Calculated properties

According to PBE, ordered Sn0.8Ge0.2Se0.2Te0.8 (space group R3m) has a lattice constant a of 4.406 Å, a lattice constant c of 55.50 Å, a density of 6.068 g/cm³, a mean distance to the nearest neighbour of 3.002 Å and a shortest distance between two atoms of 2.912 Å.

According to PBEsol, ordered Hf0.5Ti0.5Ga2 (space group I-4m2) has a lattice constant a of 3.949 Å and a lattice constant c of 24.68 Å.

At the PBEsol level, lithium bisulfide (space group Ama2) shows a lattice constant a of 6.105 Å, a lattice constant b of 5.512 Å and a lattice constant c of 5.426 Å. Measurements on it find a = 6.157, b = 5.618, c = 5.515 Å (diffraction, on the paper's own axes).

At the PBE+D3(BJ) level, ordered Cd0.5Mg0.5BrI (space group Pmm2) shows a lattice constant a of 4.222 Å, a lattice constant b of 4.231 Å and a lattice constant c of 12.02 Å.

According to PBEsol, potassium tetraselenoantimonate (space group R3c) has a lattice constant a of 11.45 Å and a lattice constant c of 13.32 Å. Experimentally, K3SbSe4 (R3c) has a = 11.375, c = 13.596 Å (diffraction).

According to PBE+D3(BJ), a P dopant on a S site (site 5 of 5) in ordered SnS1.25Se0.75 (space group P1) (1/10 substitution) has a lattice constant a of 3.752 Å, a lattice constant b of 6.459 Å, a lattice constant c of 12.19 Å, a mean distance from the doped site to its 3 nearest neighbours of 2.623 Å and a change in volume per atom of -1.421 %.

According to r2SCAN, a C dopant on a N site (next to 2 Ta and 4 W) in N2TaW (space group Pmm2) (dopant: C, 8.33%) has a lattice constant a of 2.872 Å, a lattice constant b of 8.714 Å, a lattice constant c of 5.028 Å, a mean distance from the doped site to its 6 nearest neighbours of 2.192 Å and a change in volume per atom of 0.209 %.

At the PBEsol level, an Al dopant on a Co site in CoNiSi2 (space group Pmmm) (-3.6% biaxial strain in the (100) plane, 1/8 doping) shows a lattice constant a of 2.673 Å, a lattice constant b of 3.075 Å, a lattice constant c of 5.345 Å, a mean distance from the doped site to its 14 nearest neighbours of 2.643 Å and a change in volume per atom of 3.574 %.

At the PBE level, ZnZr2 (space group I4/mmm) shows a lattice constant a of 3.288 Å, a lattice constant c of 11.40 Å, a density of 6.678 g/cm³, a mean distance to the nearest neighbour of 2.933 Å and a shortest distance between two atoms of 2.933 Å. When it is measured, a = 3.3, c = 11.26 Å (MoSi2 type).

At the PBEsol level, an As dopant on a Si site (next to 2 Ge and 2 Si) in ordered Si0.75Ge0.25 (space group P-4m2) (1/24 substitution) shows a lattice constant a of 3.885 Å, a lattice constant c of 5.509 Å, a mean distance from the doped site to its 4 nearest neighbours of 2.461 Å and a change in volume per atom of 0.123 %.

According to r2SCAN, AlCNb2 MAX phase (space group P6_3/mmc) has a lattice constant a of 3.103 Å and a lattice constant c of 13.94 Å. In experiments on AlCNb2 (P63/mmc), a = 3.1, c = 13.8 Å (MAX phase).

According to PBE, MoRu (space group P-6m2) has a lattice constant a of 2.765 Å and a lattice constant c of 4.447 Å.

According to PBEsol, a La dopant on a Hf site in HfO8Ti2V (space group P2) (1/4 substitution) has a lattice constant a of 4.664 Å, a lattice constant b of 5.536 Å, a lattice constant c of 4.984 Å, a mean distance from the doped site to its 6 nearest neighbours of 2.359 Å and a change in volume per atom of 2.135 %.

According to PBE, YSc2N3 (space group C2/m) has a lattice constant a of 17.08 Å, a lattice constant b of 3.288 Å and a lattice constant c of 5.697 Å.

At the PBEsol level, zinc antimonite (space group P4_2/mbc) shows a lattice constant a of 8.429 Å and a lattice constant c of 6.000 Å. Experimentally, ZnSb2O4 (P42/mbc) has a = 8.491, c = 5.92 Å (Pb3O4 type).

According to PBEsol, a P dopant on a Se site (4-fold site) in Se4Ti3 (space group P6_3/m) (1/16 substitution) has a lattice constant a of 9.771 Å, a lattice constant c of 3.492 Å, a mean distance from the doped site to its 4 nearest neighbours of 2.448 Å and a change in volume per atom of -0.355 %.

According to PBE, Hg substituting for Al (site 1 of 3) in InAlN2 (space group P3m1) (1 in 9) has a lattice constant a of 3.376 Å, a lattice constant c of 16.55 Å, a mean distance from the doped site to its 4 nearest neighbours of 2.347 Å and a change in volume per atom of 2.591 %.

According to r2SCAN+D3(BJ), ordered NbWS2.5Se1.5 (space group Pm) has a lattice constant a of 5.697 Å, a lattice constant b of 3.295 Å, a lattice constant c of 12.61 Å, a density of 6.668 g/cm³, a mean distance to the nearest neighbour of 2.463 Å and a β of the conventional cell of 90.40 °.

At the PBEsol level, a Fe dopant on an Al site in AlSc (space group R-3m) (+4.5% biaxial strain in the (111) plane, 1/16 doping) shows a lattice constant a of 4.943 Å, a lattice constant c of 5.723 Å, a mean distance from the doped site to its 8 nearest neighbours of 2.879 Å and a change in volume per atom of -0.662 %.

At the PBEsol level, a Br dopant on a S site in ordered Cd0.5Zn0.5S0.5Se0.5 (space group P3m1) (1/9 substitution) shows a lattice constant a of 4.067 Å, a lattice constant c of 6.738 Å, a mean distance from the doped site to its 4 nearest neighbours of 2.769 Å and a change in volume per atom of 2.327 %.

At the PBE level, Pb substituting for Al in fluorite-type PtAl2 (space group Fm-3m) (1 in 16) shows a lattice constant a of 6.002 Å, a mean distance from the doped site to its 4 nearest neighbours of 2.715 Å and a change in volume per atom of 2.905 %.

According to PBE, reidite (ZrSiO4) (space group I41/a) has a lattice constant a of 4.769 Å, a lattice constant c of 10.62 Å, a density of 5.043 g/cm³, a mean distance to the nearest neighbour of 1.746 Å and a shortest distance between two atoms of 1.663 Å. Experiment gives it a = 4.776, c = 10.62 Å (diffraction) and a density of 5.16 g/cm³ (reidite, scheelite type).

According to r2SCAN, a Cl dopant on an O site (site 2 of 2) in BCaNaO3 (space group C2/c) (dopant: Cl, 5.56%) has a lattice constant a of 5.341 Å, a lattice constant b of 9.456 Å, a lattice constant c of 6.486 Å, a mean distance from the doped site to its nearest neighbour of 1.983 Å and a change in volume per atom of 11.92 %.

According to PBEsol, rhombohedral lanthanum aluminium oxide (space group R-3c) has a lattice constant a of 5.353 Å and a lattice constant c of 13.04 Å. Measurements on LaAlO3 (R-3c) find a = 3.79 Å (pseudo-cubic perovskite, single crystal, pseudo-cubic lattice parameter).

According to PBEsol, an Al dopant on a Sn site (site 1 of 9) in ordered Sn0.9Si0.1 (space group R3m) (dopant: Al, 3.7%) has a lattice constant a of 4.519 Å, a lattice constant c of 55.75 Å, a mean distance from the doped site to its 4 nearest neighbours of 2.620 Å and a change in volume per atom of -1.285 %.

At the PBE+D3(BJ) level, Sb substituting for Se (site 1 of 4) in In3GaSe4 (space group P3m1) (1 in 16) shows a lattice constant a of 3.988 Å, a lattice constant c of 16.41 Å, a mean distance from the doped site to its 3 nearest neighbours of 2.800 Å and a change in volume per atom of 0.664 %.

At the rev-vdW-DF2 level, Ga substituting for W in WTaSe3Te (space group P3m1) (1 in 4) shows a lattice constant a of 3.485 Å, a lattice constant c of 13.16 Å, a mean distance from the doped site to its 6 nearest neighbours of 2.757 Å and a change in volume per atom of 2.765 %.

According to r2SCAN, Al substituting for Ge in Ta2W2GeSi7 (space group Cm) (1 in 4) has a lattice constant a of 8.012 Å, a lattice constant b of 4.609 Å, a lattice constant c of 9.192 Å, a mean distance from the doped site to its 10 nearest neighbours of 2.671 Å and a change in volume per atom of 0.064 %.

At the PBEsol level, a Ga dopant on a Si site (site 2 of 3) in ordered Ge1.5Si1.5N4 (space group Pm) (1/6 substitution) shows a lattice constant a of 7.906 Å, a lattice constant b of 3.013 Å, a lattice constant c of 7.909 Å, a mean distance from the doped site to its 4 nearest neighbours of 1.880 Å and a change in volume per atom of 2.231 %.

According to PBE, LuN (space group Fm-3m) has a lattice constant a of 4.733 Å, a density of 11.84 g/cm³, a mean distance to the nearest neighbour of 2.367 Å and a shortest distance between two atoms of 2.367 Å. When it is measured, a = 4.766 Å (rock-salt) and the density is 11.6 g/cm³.

At the PBE level, ordered Ta0.5Nb0.5C (space group P-6m2) shows a lattice constant a of 3.146 Å and a lattice constant c of 10.74 Å.

At the PBEsol level, an In dopant on a Ga site in AlGaO3 (space group R3c) (1/8 substitution) shows a lattice constant a of 4.926 Å, a lattice constant c of 13.24 Å, a mean distance from the doped site to its 6 nearest neighbours of 2.143 Å and a change in volume per atom of 1.765 %.